DFT results

HSE06 run on trigonal Al2WO6 [P-31m], pressurized to 10 GPa finished: theoretical min. direct gap = 4.397 eV
HSE06 run on In3B4P6As [R3m] finished: theoretical min. direct gap = 0.459 eV
revM06 run on rhombohedral CdMg3S3Se [R3m] finished: theoretical min. direct gap = 4.715 eV
HSE06 run on orthorhombic Rb2InGaH4 [Amm2] finished: theoretical min. direct gap = 1.635 eV
DD-r2SCANH run on monoclinic Cs2ScAlTe4 [C2], +1% biaxial strain parallel to (001) finished: theoretical min. direct gap = 3.743 eV
HSE06 run on orthorhombic BaZnO2 [Cmcm], -1% biaxial strain parallel to (010) finished: theoretical min. direct gap = 3.931 eV, energy difference ΔE with respect to the unstrained lattice = 1.811 meV/atom, mean in-plane stress (negative in compression) = -1.863 GPa
evGW0@r2SCAN run on trigonal CsAgSnCl6 [P312] finished: theoretical min. direct gap = 5.004 eV
TASK run on rhombohedral Pb2Zn2SSe3 [R3m], lattice fixed to that of Hg2Zn2SSe3 finished: theoretical min. direct gap = 1.861 eV
HSE06+D3 run on Cu2TeBr6 [R-3] finished: theoretical min. direct gap = 2.596 eV
r²SCAN run on orthorhombic SrGe4Se2S3 [Immm] finished: theoretical min. direct gap = 0.776 eV
DD-r2SCANH run on tetragonal Rb3AuBr2 [I4/mmm], lattice fixed to that of Rb3AuI2 finished: theoretical min. direct gap = 5.017 eV
HISS run on Ca4NSbTe [Cmcm] finished: theoretical min. direct gap = 2.114 eV
LDA (VWN) run on trigonal SrCa2F6 [P-31m], +1.6% biaxial strain parallel to (0001) finished: theoretical min. direct gap = 6.252 eV
GW (G₀W₀@HSE06) run on cubic NbRhSn [F-43m], uniaxial [111] strain of +1.5%, laterally clamped finished: theoretical min. direct gap = 1.477 eV
M05 run on trigonal CsSrTlI6 [P312], lattice fixed to that of CsSrInI6 finished: theoretical min. direct gap = 2.925 eV
BLYP run on tetragonal Hf2PtNiGe2 [P-4m2] finished: theoretical min. direct gap = 0.589 eV
HSE06 run on Be2Zn2STe3 [P-4m2] finished: theoretical min. direct gap = 2.212 eV
GW (G₀W₀@PBEsol) run on Sn2Pb2S2TeSe [Pm], +2.4% uniaxial strain along [100] finished: theoretical min. direct gap = 1.331 eV
PBE0 run on hexagonal In2GaAlO6 [P-6m2], +2.4% (0001) biaxial strain, out-of-plane dimension fixed finished: theoretical min. direct gap = 4.120 eV
HSE06 run on orthorhombic GaAl2N3 [Imm2], lattice fixed to that of ScAl2N3 finished: theoretical min. direct gap = 3.880 eV [lab value: GaAl2N3 (alloy, P63mc): band gap = 4.87 eV (film, optical transmittance and reflectance)]
TPSSh run on rhombohedral Bi2ScAlO6 [R-3] finished: theoretical min. direct gap = 3.472 eV
DD-RSH-CAM run on alpha-cristobalite SiO2 [P41212] finished: theoretical min. direct gap = 10.84 eV [lab value: SiO2 (P42/mnm): optical gap = 8.75 eV (single crystal, 290 K, optical absorption threshold)]
rVV10 run on monoclinic K2Pb2S3 [C2/m] finished: theoretical min. direct gap = 1.077 eV
r²SCAN run on rhombohedral Hg2Zn3S4Se [R3m] finished: theoretical min. direct gap = 0.157 eV
HSEsol run on InGa3N4 [Pmm2] finished: theoretical min. direct gap = 1.981 eV [lab value: InGa3N4 (alloy, P63mc): band gap = 2.55 eV (film, 105 nm, 295 K, optical transmission)]
HSE06 run on rhombohedral Al2B4N5Sb [R3] finished: theoretical min. direct gap = 3.637 eV
HISS run on Ag2CdSiS4 [I-42m] finished: theoretical min. direct gap = 2.758 eV [lab value: Ag2CdSiS4 (Pmn21): band gap = 2.56 eV (powder, diffuse reflectance)]
HSE06 run on trigonal GaAl5N6 [P3m1], under uniaxial strain of -3% in the [0001] direction finished: theoretical min. direct gap = 4.867 eV
TASK run on CdBe3S3Se [Pmm2], -3% uniaxial strain along [100] finished: theoretical min. direct gap = 3.866 eV
M06-SX run on α-AgGaO2 [R-3m], at 10 GPa finished: theoretical min. direct gap = 4.247 eV [lab value: AgGaO2 (β, cristobalite structure, Pna21) at ambient pressure: band gap = 2.18 eV]
RS-DDH run on monoclinic RbKTl2BrCl3 [Pm] finished: theoretical min. direct gap = 5.672 eV
HSE06@PBE run on elpasolite Cs2AgBiBr6 finished: theoretical min. direct gap = 3.243 eV [lab value: Cs2AgBiBr6 (Fm-3m): smallest direct gap = 2.5 eV (film, optical absorption)]